Computed values

When InTeCl (Pnnm) is calculated with r2SCAN, of the electrons alone, the birefringence δ is 0.459 and the n is 2.406.

When Li₃NbOCl₅ (No. 65) is calculated with r2SCAN, of the electrons alone, the birefringence δ is 0.300 and the n is 1.953.

We ran HSE06, of the electrons alone, at long wavelengths on LiZnSb (F-43m) and found that its birefringence δ is 0.000 and its n is 3.430.

When Na₂AuAs (No. 63) is calculated with r2SCAN, of the electrons alone, at long wavelengths, the birefringence δ is 2.109 and the n is 3.633.

When KSnBr₃ (No. 161) is calculated with r2SCAN, of the electrons alone, at long wavelengths, the birefringence δ is 0.072 and the n is 2.029.

When Na₂PdCl₄ (No. 123) is calculated with r2SCAN, of the electrons alone, at long wavelengths, the birefringence δ is 0.181 and the n is 1.736.

We ran r2SCAN, of the electrons alone, at long wavelengths on Ge₂TeI₂ (No. 164) and found that its birefringence δ is 1.272 and its n is 3.688.

We ran HSE06, of the electrons alone, at long wavelengths on alpha-P₃N₅ (No. 15) and found that its birefringence δ is 0.117 and its n is 1.910.

When Cs2KSc3Hf2S10 (Cm) is calculated with r2SCAN, of the electrons alone, at long wavelengths, the birefringence δ is 0.495 and the n is 2.258.

We ran r2SCAN, of the electrons alone on TaNbO5 (Cm) and found that its birefringence δ is 0.164 and its n is 2.170.

We ran r2SCAN, of the electrons alone, at long wavelengths on LiGeI₃ (No. 161) and found that its birefringence δ is 0.066 and its n is 2.640.

When LiBr·H₂O (No. 51) is calculated with r2SCAN, of the electrons alone, the birefringence δ is 0.079 and the n is 1.679.

When HfO(C4O4) (P4/m) is calculated with r2SCAN, of the electrons alone, at long wavelengths, the birefringence δ is 0.256 and the n is 1.856.

We ran r2SCAN, of the electrons alone, at long wavelengths on WS2 (P31m) and found that its birefringence δ is 2.189 and its n is 4.240. In experiments on WS2 (P63/mmc), the size of the birefringence is 1.31 (roughly, optically negative, for light of 1,550 nm, by spectroscopic ellipsometry, on exfoliated multilayer flakes) and the refractive index is 3.75 (at 1550 nm, in the basal plane, spectroscopic ellipsometry).

We ran r2SCAN, of the electrons alone, at long wavelengths on BiSbO₃ (No. 216) and found that its birefringence δ is 0.000 and its n is 2.190.

We ran r2SCAN, of the electrons alone, at long wavelengths on ZnBr₃Cl (No. 15) and found that its birefringence δ is 1.019 and its n is 2.083.

When Co3InSnS2 (R-3m) is calculated with r2SCAN, of the electrons alone, at long wavelengths, the birefringence δ is 1.812 and the n is 5.507.

When Te₇O₁₂F₄ (No. 15) is calculated with r2SCAN, of the electrons alone, at long wavelengths, the birefringence δ is 0.068 and the n is 2.056.

When NbO₂(ClO₂) (No. 7) is calculated with r2SCAN, of the electrons alone, at long wavelengths, the birefringence δ is 0.048 and the n is 2.063.

We ran r2SCAN, of the electrons alone, at long wavelengths on LiScTe₂ (No. 156) and found that its birefringence δ is 0.627 and its n is 2.789.

We ran r2SCAN, of the electrons alone, at long wavelengths on K₂TlCl₃ (No. 65) and found that its birefringence δ is 0.057 and its n is 1.825.

We ran r2SCAN, of the electrons alone on HfNI (No. 166) and found that its birefringence δ is 0.255 and its n is 2.494.

When LaOI (No. 129) is calculated with r2SCAN, of the electrons alone, at long wavelengths, the birefringence δ is 0.128 and the n is 2.126.

We ran HSE06, of the electrons alone, at long wavelengths on Ca₂SnO₄ (No. 55) and found that its birefringence δ is 0.055 and its n is 1.865.

When SrMg₂As₂ (No. 164) is calculated with HSE06, of the electrons alone, at long wavelengths, the birefringence δ is 0.019 and the n is 2.740.

We ran r2SCAN, of the electrons alone, at long wavelengths on CsTlBi₂S₄ (No. 10) and found that its birefringence δ is 0.302 and its n is 3.069.

When Li₃ClF₆ (No. 12) is calculated with HSE06, of the electrons alone, at long wavelengths, the birefringence δ is 0.219 and the n is 1.509.

When YSBr (Pmmn) is calculated with r2SCAN, of the electrons alone, at long wavelengths, the birefringence δ is 0.240 and the n is 2.078.

We ran r2SCAN, of the electrons alone on AuPO₃ (No. 20) and found that its birefringence δ is 0.144 and its n is 1.822.

When Cs₂HfI₆ (No. 225) is calculated with r2SCAN, of the electrons alone, at long wavelengths, the birefringence δ is 0.000 and the n is 2.009.

We ran r2SCAN, of the electrons alone, at long wavelengths on NaPF₆ (No. 225) and found that its birefringence δ is 0.000 and its n is 1.289.

We ran r2SCAN, of the electrons alone on BaV₂O₆ (No. 12) and found that its birefringence δ is 0.273 and its n is 2.217.